- stishovite (SiO2) [P42/mnm]: HSE06@PBE computed smallest direct gap 7.738 eV; vs measured: optical gap 8.75 eV (single crystal, 290 K, optical absorption threshold)
- PbSbS2Br [C2/m], +1% uniaxial strain along [100]: GGA-PBEsol volume 28 Å³/atom
- white tin (tin), -2.4% uniaxial strain along [110]: GFN1-xTB (tight binding) (remark: without LO-TO splitting) top optical phonon 212 cm-1; vs measured: unstrained Sn (β-Sn, I41/amd): highest zone-centre phonon 132.5 cm⁻¹ (Γ5 mode, neutron scattering)
- ordered W0.75Mo0.25O3 [P4]: GGA-PBE energy of formation -2.1 eV/atom
- hexagonal lanthanum oxide [P-3m1], -2.4% biaxial strain in the (0001) plane: MS2 volume 16 Å³/atom; vs measured: unstrained La2O3 (Ia-3): volume 18.62 Å³/atom (diffraction)
- Sc5AlN6 [R3], on the lattice of Ga5AlN6: HSEsol computed band gap 4.4 eV
- In2NP [P3m1]: LDA volume 20 Å³/atom
- HfNiSi [F-43m], +3% biaxial strain in the (001) plane: r²SCAN mean electron mass 0.83 m_e
- ordered SnS0.5Se0.5 [R-3m]: GGA-PBE volume 26 Å³/atom
- InSc2N3 [P-3m1], +1% biaxial strain in the (10-10) plane: PET-OMAD-S (machine-learned potential) volume 12 Å³/atom
- CuSeO4 [Cmcm]: GGA-PBEsol largest spin moment on one atom 0.637 μB; vs measured: CuSeO4 (Pnma): ordered moment 0.9 μB (for Cu, give or take 0.1, at 7.2 K, by neutron diffraction, on a powder)
- NiPdFe2B4 [Pm]: MACE-MPA-0 (machine-learned potential) energy of formation -0.2 eV/atom